Computed values

With PBEsol+SOC, we obtain for Ti2WHf3 (P4/mmm) a density of states within about 0.2 eV of the Fermi level of 1.882 states/eV per atom.
With DFT (PBEsol), we obtain for Y3ScIn4 (Im-3m, cubic) a density of states within about 0.2 eV of the Fermi level of 0.502 states/eV per atom.
With DFT (PBEsol), we obtain for CrRh4CuAl2 (P4/mmm, tetragonal) a density of states within about 0.2 eV of the Fermi level of 0.517 states/eV per atom, a spin polarisation near the Fermi level of 52.03 %, a largest spin moment on one atom of 2.253 μB, a magnetocrystalline anisotropy (positive for an easy axis) of -0.049 meV/atom, a magnetocrystalline anisotropy per volume (positive for an easy axis) of -0.598 MJ/m³ and an orbital moment of the most magnetic element of -0.004 μB.
Calculations on SrHfFe4Ge4 (C2/m, monoclinic) with SCAN yield a density of states within about 0.2 eV of the Fermi level of 0.539 states/eV per atom, a spin polarisation near the Fermi level of -21.61 % and a largest spin moment on one atom of 2.431 μB.
With TM, we obtain for BaZrN2 (R-3m) (remark: doubtful: the average over energy may be far from the value at the Fermi level itself, and can even change the other way) a density of states within about 0.2 eV of the Fermi level of 0.170 states/eV per atom.
Calculations on ZrRuSi (P-62m, hexagonal) (+4.5% axial strain along [11-20] at fixed cross-section) with DFT (PBEsol) yield a density of states within about 0.2 eV of the Fermi level of 0.505 states/eV per atom, an energy relative to the unstrained cell of 31.17 meV/atom and a uniaxial stress, positive in tension of 13.59 GPa.
Calculations on WCrPd4 (P4/mmm, tetragonal) (with the lattice vectors of WMoPd4) with DFT (PBEsol) yield a density of states within about 0.2 eV of the Fermi level of 0.981 states/eV per atom.
With OFR2, we obtain for Ni ((110)-plane biaxial strain: +1.5%, cell clamped out of plane) a density of states within about 0.2 eV of the Fermi level of 1.515 states/eV per atom, a mean Fermi velocity of 2.973 10⁵ m/s, a spin polarisation near the Fermi level of -78.34 %, a largest spin moment on one atom of 0.691 μB, an energy relative to the unstrained cell of 7.029 meV/atom and a mean in-plane stress, positive in tension of 7.444 GPa. In the lab, unstrained Ni (Fm-3m) shows an ordered moment of 0.62 μB (for Ni, neutron scattering).
Calculations on Ca2RuCoSn4 (Amm2, orthorhombic) with HISS+SOC yield a density of states within about 0.2 eV of the Fermi level of 0.433 states/eV per atom.
Calculations on Pt2SnSi (P21/m) with DFT (PBEsol) yield a density of states within about 0.2 eV of the Fermi level of 0.327 states/eV per atom.
Calculations on AlFeNi2C (P4/mmm) with DFT (r2SCAN) yield a density of states within about 0.2 eV of the Fermi level of 0.397 states/eV per atom, a spin polarisation near the Fermi level of 20.11 % and a largest spin moment on one atom of 1.985 μB.
With DFT (PBEsol), we obtain for HfTe (P63/mmc, hexagonal) a density of states within about 0.2 eV of the Fermi level of 0.306 states/eV per atom.
Calculations on BaZnBiSb (I4/mmm, tetragonal) with r²SCAN-L yield a density of states within about 0.2 eV of the Fermi level of 0.194 states/eV per atom.
With SCAN, we obtain for TaPd (R-3m) a density of states within about 0.2 eV of the Fermi level of 0.778 states/eV per atom, a mean Fermi velocity of 5.229 10⁵ m/s and an energy relative to the P4/nmm structure of 246.1 meV/atom.
With hybrid DFT (HSE06), we obtain for AlPd6Te (P4/mmm, tetragonal) a density of states within about 0.2 eV of the Fermi level of 0.300 states/eV per atom, a shear modulus (Hill average) of 48.31 GPa, a Young's modulus (Hill average) of 131.6 GPa, an elastic constant C11 of 212.9 GPa, an elastic constant C12 of 137.0 GPa and an elastic constant C13 of 132.5 GPa.
With BLYP+SOC, we obtain for AlB2-type CrB2 (P6/mmm) (+2% biaxial strain in the (0001) plane) a density of states within about 0.2 eV of the Fermi level of 0.879 states/eV per atom, a largest spin moment on one atom of 0.516 μB and a largest orbital moment on one atom, in size of 0.022 μB. When unstrained CrB2 (hexagonal C32 (AlB2-type), P6/mmm) is measured, the ordered moment is 0.5 μB (single crystal, for Cr, neutron scattering).
With DFT (LDA), we obtain for CoNi5Ir (I4mm, tetragonal) a density of states within about 0.2 eV of the Fermi level of 1.600 states/eV per atom, a spin polarisation near the Fermi level of -55.05 % and a largest spin moment on one atom of 1.667 μB.
With GFN1-xTB (tight binding), we obtain for Ge3Si3C4 (Imm2, orthorhombic) (under +0.75% shear between [010] and [100]) a density of states within about 0.2 eV of the Fermi level of 0.130 states/eV per atom, an energy relative to the unstrained cell of 0.142 meV/atom and a shear stress of 0.445 GPa.
With hybrid DFT (HSE06), we obtain for In2Sn7 (P-31m, trigonal) (+1% biaxial strain parallel to (0001)) a density of states within about 0.2 eV of the Fermi level of 0.474 states/eV per atom.
With WC, we obtain for Cd2CoPtN (P4/mmm, tetragonal) a density of states within about 0.2 eV of the Fermi level of 0.444 states/eV per atom.
With DFT (PBEsol), we obtain for PdSn4 (Ccce, orthorhombic) (+2% biaxial strain parallel to (001)) (remark: doubtful) a density of states within about 0.2 eV of the Fermi level of 0.380 states/eV per atom and an energy relative to the unstrained cell of 5.013 meV/atom.
With DFT (PBEsol), we obtain for FeCoNi (Amm2) (on the lattice of FePtNi) a density of states within about 0.2 eV of the Fermi level of 1.066 states/eV per atom, a spin polarisation near the Fermi level of -68.35 % and a largest spin moment on one atom of 2.824 μB.
With LDA+U, we obtain for V2O (P-3m1, trigonal) (with the lattice vectors of Ti2O) a density of states within about 0.2 eV of the Fermi level of 0.963 states/eV per atom and a mean Fermi velocity of 2.291 10⁵ m/s.
With DFT (r2SCAN), we obtain for Ta2W4Mo (R-3m, rhombohedral) (under uniaxial strain of -1.2% in the [0001] direction) a density of states within about 0.2 eV of the Fermi level of 0.378 states/eV per atom, an energy relative to the unstrained cell of 1.881 meV/atom and a uniaxial stress, positive in tension of -3.135 GPa.